First-principles data

Q: What does r²SCAN give for substitutional antimony on the cadmium site in CdB2GeO6 (#148) (substituted fraction x = 1/4)?
A: The lattice parameter a is 4.722 Å, the cell parameter along the c axis is 15.55 Å, the doped-site bond distance d_avg, averaged over the 6 nearest neighbours is 2.356 Å and the lattice volume change on a per-atom basis is 3.254 %.

Q: What does PBEsol give for a film with its surfaces parallel to the (010) planes of In2ZnBa5 (thickness t ≈ 7 Å (ordered-cell indices))?
A: The lattice parameter a is 5.895 Å, the b-axis length is 7.452 Å, the avg. NN distance rNN is 3.488 Å and the height difference Δz between the highest and lowest atoms is 6.282 Å.

Task: estimate the r²SCAN result for substitutional gallium on the molybdenum site in β-moly disilicide (substituted fraction x = 1/9).
Answer: lattice parameter a 4.616 Å, cell parameter along the c axis 6.564 Å, doped-site bond distance d_avg, averaged over the 10 nearest neighbours 2.657 Å and lattice volume change on a per-atom basis 1.535 %

Task: estimate the r²SCAN+rVV10 result for substitutional antimony on the selenium site (site 5 of 5) in MoW3S3Se5 (#6) (substituted fraction x = 1/20).
Answer: lattice parameter a 5.644 Å, b-axis length 3.264 Å, cell parameter along the c axis 12.95 Å, doped-site bond distance d_avg, averaged over the 3 nearest neighbours 2.730 Å and lattice volume change on a per-atom basis 0.374 %

Task: estimate the PBEsol result for PdPt2Co5 (#25).
Answer: lattice parameter a 3.691 Å, b-axis length 3.698 Å and cell parameter along the c axis 7.187 Å

Q: What does HSE06 give for ZnBa2O3 (#15)?
A: The lattice parameter a is 5.892 Å, the b-axis length is 11.37 Å, the cell parameter along the c axis is 12.53 Å and the β angle of the conventional unit cell is 93.21 °.
Experimentally, it has a = 5.833, b = 11.376, c = 12.585 Å (cell quoted from Z. Anorg. Allg. Chem. 612, on the paper's own axes).

Task: estimate the PBEsol result for substitutional antimony on the lead site (site 2 of 4) in SnCd2Pb4Te7 (#8) (substituted fraction x = 1/12).
Answer: lattice parameter a 7.715 Å, b-axis length 4.439 Å, cell parameter along the c axis 25.50 Å, doped-site bond distance d_avg, averaged over the 6 nearest neighbours 3.094 Å and lattice volume change on a per-atom basis -0.393 %

Task: estimate the r²SCAN result for substitutional cadmium on the lutetium site in LuLiC2O6 (#148) (substituted fraction x = 1/4).
Answer: lattice parameter a 4.795 Å, cell parameter along the c axis 15.65 Å, doped-site bond distance d_avg, averaged over the 6 nearest neighbours 2.287 Å and lattice volume change on a per-atom basis 0.095 %

Q: What does r²SCAN give for In substituting for Zr in rock-salt ZrN (Fm-3m) (1 in 16)?
A: The lattice parameter a is 4.593 Å, the doped-site bond distance d_avg, averaged over the 6 nearest neighbours is 2.294 Å and the lattice volume change on a per-atom basis is 0.461 %.

Q: What does r²SCAN+D3(BJ) give for Ta12GeSe23 (#157)?
A: The lattice parameter a is 6.014 Å and the cell parameter along the c axis is 25.39 Å.

Q: What does r²SCAN give for AlCuCo (#156)?
A: The lattice parameter a is 2.641 Å and the cell parameter along the c axis is 6.084 Å.

Task: estimate the r²SCAN result for substitutional rubidium on the barium site in La2BaO4 (#227) (substituted fraction x = 1/4).
Answer: lattice parameter a 10.53 Å, doped-site bond distance d_avg, averaged over the 4 nearest neighbours 2.742 Å and lattice volume change on a per-atom basis 1.084 %

Q: What does r²SCAN give for Al6Sr5 (#187)?
A: The lattice parameter a is 5.856 Å and the cell parameter along the c axis is 10.75 Å.

Task: estimate the r²SCAN result for substitutional thallium on the mercury site (site 1 of 2) in ZnHg3Te4 (#38) (substituted fraction x = 1/12).
Answer: lattice parameter a 4.570 Å, b-axis length 9.206 Å, cell parameter along the c axis 12.96 Å, doped-site bond distance d_avg, averaged over the 4 nearest neighbours 2.984 Å and lattice volume change on a per-atom basis 1.173 %

Q: What does r²SCAN give for VNbHf2N4 (#156)?
A: The lattice parameter a is 3.015 Å and the cell parameter along the c axis is 10.77 Å.

Task: estimate the r²SCAN result for TiZr3Pd2 (P4mm).
Answer: lattice parameter a 3.265 Å, cell parameter along the c axis 10.70 Å, density 7.775 g/cc, avg. NN distance rNN 2.846 Å and avg. distance from Ti to its 14 NNs 3.055 Å

Q: What does PBEsol give for W substituting for Zr (next to 4 Hf, 4 Zn and 4 Zr) in HfZr4Zn3 (P4/mmm) (1 in 16)?
A: The lattice parameter a is 3.135 Å, the cell parameter along the c axis is 15.21 Å, the doped-site bond distance d_avg, averaged over the 12 nearest neighbours is 2.950 Å and the lattice volume change on a per-atom basis is -1.309 %.

Task: estimate the r²SCAN result for substitutional chlorine on the oxygen site (2-fold site) in W2NaRb3O8 (#164) (substituted fraction x = 1/24).
Answer: lattice parameter a 6.185 Å, cell parameter along the c axis 8.026 Å, ⟨dNN⟩ at the dopant site 2.447 Å and lattice volume change on a per-atom basis 2.973 %

Q: What does PBEsol give for substitutional gold on the nickel site (site 3 of 3) in Ni7Cr (#187) (substituted fraction x = 1/21)?
A: The lattice parameter a is 4.956 Å, the cell parameter along the c axis is 4.048 Å, the doped-site bond distance d_avg, averaged over the 12 nearest neighbours is 2.546 Å and the lattice volume change on a per-atom basis is 3.060 %.

Task: estimate the r²SCAN result for substitutional potassium on the barium site in CuIrBa2O6 (#87) (substituted fraction x = 1/6) (remark: not the ground state).
Answer: lattice parameter a 5.512 Å, cell parameter along the c axis 8.681 Å, doped-site bond distance d_avg, averaged over the 12 nearest neighbours 2.884 Å and lattice volume change on a per-atom basis -0.763 %

Q: What does r²SCAN give for substitutional copper on the silicon site in Ni3Mn2Si (#194) (substituted fraction x = 1/6)?
A: The lattice parameter a is 4.771 Å, the cell parameter along the c axis is 7.326 Å, the doped-site bond distance d_avg, averaged over the 6 nearest neighbours is 2.372 Å and the lattice volume change on a per-atom basis is 0.280 %.

Task: estimate the r²SCAN result for ZrPtGa (P-62c).
Answer: lattice parameter a 7.154 Å and cell parameter along the c axis 7.126 Å
Measurements on it find a = 7.145, c = 7.063 Å (X-ray diffraction).

Q: What does r²SCAN give for Ga2Zn3Ge3N8 (#81)?
A: The lattice parameter a is 4.532 Å and the cell parameter along the c axis is 8.858 Å.

Task: estimate the HSE06 result for AuNaC2 (#123).
Answer: lattice parameter a 3.794 Å, cell parameter along the c axis 5.209 Å, density 5.404 g/cc, avg. NN distance rNN 1.802 Å and avg. distance from Au to its 2 NNs 1.987 Å

Task: estimate the r²SCAN result for InAu2Hf2 (#136).
Answer: lattice parameter a 7.545 Å, cell parameter along the c axis 6.986 Å, density 14.46 g/cc, avg. NN distance rNN 2.810 Å and avg. distance from Hf to its 14 NNs 3.176 Å

Q: What does r²SCAN give for PtNb5 (#65)?
A: The lattice parameter a is 4.622 Å, the b-axis length is 13.54 Å, the cell parameter along the c axis is 3.332 Å, the density is 10.51 g/cc, the avg. NN distance rNN is 2.791 Å and the avg. distance from Nb to its 8 NNs is 2.826 Å.

Q: What does PBEsol give for a (101) film of Nb5Ga3 (about 11 Å thick)?
A: The lattice parameter a is 10.24 Å, the b-axis length is 11.40 Å, the avg. NN distance rNN is 2.642 Å and the height difference Δz between the highest and lowest atoms is 9.729 Å.

Q: What does r²SCAN give for AgPdSrBa (#216)?
A: The lattice parameter a is 7.783 Å.

Task: estimate the r²SCAN result for CdAg2SiSe2Te2 (#42).
Answer: lattice parameter a 8.495 Å, b-axis length 8.750 Å and cell parameter along the c axis 12.31 Å

Q: What does HSE06 give for CaOF (#12)?
A: The lattice parameter a is 6.430 Å, the b-axis length is 3.926 Å, the cell parameter along the c axis is 6.331 Å and the β angle of the conventional unit cell is 97.94 °.

Task: estimate the r²SCAN result for Ag2CaTeSe4 (#74).
Answer: lattice parameter a 8.059 Å, b-axis length 8.169 Å and cell parameter along the c axis 11.62 Å

Q: What does r²SCAN give for substitutional iron on the zirconium site in ZrS (zirconium monosulfide) (#129) (substituted fraction x = 1/16)?
A: The lattice parameter a is 3.614 Å, the cell parameter along the c axis is 5.534 Å, the doped-site bond distance d_avg, averaged over the 6 nearest neighbours is 2.533 Å and the lattice volume change on a per-atom basis is 0.394 %.